Computed values

Within AM05, NaLi3Cl4 (sodium lithium chloride) (Imm2, no. 44) (remark: doubtful: it includes the strain energy of another functional's geometry) is found to have an energy of mixing from LiCl and NaCl in the P63/mmc structure of 20.28 meV/atom.
Cd3HgSb4AsP3 (Cm, no. 8) was studied in DFT (r2SCAN), where its density of states within about 0.4 eV of the Fermi level equals 0.367 states/eV per atom, its highest zone-centre vibration of the computed cell equals 249.6 cm⁻¹ and its energy of mixing from Cd3HgSb4As4 and Cd3HgSb4P4 in the R3m structure equals 2.767 meV/atom.
TaNbCo2Si2 (P-4m2) (+1.5% biaxial strain in the (001) plane, other dimensions held) was studied in r2SCAN+rVV10, where its energy relative to the unstrained cell equals 9.893 meV/atom and its mean in-plane stress, positive in tension equals 7.117 GPa.
Measurements on CaTiO3 (orthorhombic perovskite, Pnma) find a smallest direct gap of 3.5 eV (Gamma-Gamma, approximate). Within DFT (PBEsol), CaTiO3 (calcium titanium oxide) (R3c, no. 161) is found to have a theoretical smallest direct gap of 2.947 eV.
ZrTiPt2Si2 (zirconium titanium platinum silicide) (P-4m2, no. 115) was studied in DFT-LDA, where its theoretical band gap equals 0.99 eV.
TaNbC2 (tantalum niobium carbide) (P-6, no. 174) was studied in DFT (r2SCAN), where its density of states within about 0.4 eV of the Fermi level equals 0.465 states/eV per atom.
Within DFT (r2SCAN), Rb3ScCl6 (rubidium scandium chloride) (R-3, no. 148) is found to have a highest zone-centre vibration of the computed cell of 286.4 cm⁻¹.
Within DFT (r2SCAN), Al4AsSb3 (P3m1) is found to have a volume of 27.8 Å³/atom.
CaMg2Al2Se6 (P1) was studied in optB86b-vdW, where its mean electron effective mass equals 0.29 m_e.
HgTlInSnBr4 (Cm, no. 8) was studied in DFT (r2SCAN), where its density equals 5.961 g/cm³, its mean distance to the nearest neighbour equals 3.060 Å, its lattice constant a equals 13.69 Å, its lattice constant b equals 4.460 Å, its lattice constant c equals 9.475 Å and its β of the conventional cell equals 112.6 °.
Within DFT (r2SCAN), Mn2P (manganese phosphide) (I4/mcm, no. 140) (+1.2% shear strain between [001] and [110]) (remark: without LO-TO splitting) is found to have a highest zone-center phonon frequency of 502 cm-1.
Measurements on unstrained Bi2Te2Se (kawazulite, rhombohedral tetradymite-type, R-3m) find a band gap of 0.3 eV (single crystal, 295 K, infrared reflectance with Kramers-Kronig analysis). tetradymite-type Bi2Te2Se (+3% uniaxial strain along [1-100], other dimensions held) was studied in evGW@r2SCAN, where its theoretical band gap equals 0.63 eV.
Within DFT (PBEsol), SrMg2InSn intermetallic (I4mm, no. 107) is found to have a lowest optical phonon at the zone centre (negative if imaginary) of 69.55 cm⁻¹.
Within hybrid DFT (HSE06), Pd2NiGe4 (palladium nickel germanide) (R-3m, no. 166) is found to have a formation energy of -0.30 eV/atom.
Within vdW-DF2, ZrAg5O3 (zirconium silver oxide) (P31m, no. 157) is found to have a density of states within about 0.2 eV of the Fermi level of 0.170 states/eV per atom.
BaSc2Zn2 intermetallic (Cmmm, no. 65) was studied in hybrid DFT (HSE06), where its lowest optical phonon at the zone centre (negative if imaginary) equals -46.17 cm⁻¹.
Within DFT (PBEsol), KTiO3 (C2/m) (on the lattice of KHfO3) (remark: without LO-TO splitting) is found to have a highest zone-center phonon frequency of 841 cm-1.
YbRu2Si2 (I4/mmm) was studied in r2SCAN+rVV10, where its theoretical band gap equals 0.00 eV.
Experiment gives VS2 (P-3m1) a highest zone-centre phonon of 390 cm⁻¹ (powder, 5 K, far-infrared absorption in a CsI pellet). Within rVV10, VS2 (P63mc) (remark: not the ground state; doubtful; without LO-TO splitting) is found to have a highest zone-center phonon frequency of 422 cm-1.
Within r2SCAN0, Ca4As2BrI (R-3m, no. 166) (+4.5% shear strain between [11-20] and [1-100]) is found to have a theoretical band gap of 2.98 eV.
MgZn3S3Se (Amm2) (-1% biaxial strain in the (001) plane) was studied in hybrid DFT (HSE06), where its theoretical smallest direct gap equals 3.086 eV.
Within hybrid DFT (HSE06), MnGa2Al6 intermetallic (P-62m, no. 189) is found to have a lowest optical phonon at the zone centre (negative if imaginary) of 84.56 cm⁻¹.
Within DFT-LDA, BaSrZn2 intermetallic (P4/mmm, no. 123) is found to have a formation energy of 0.02 eV/atom.
HfZrNi4B4 (hafnium zirconium nickel boride) (Cmmm, no. 65) was studied in vdW-DF, where its density of states within about 0.4 eV of the Fermi level equals 0.561 states/eV per atom.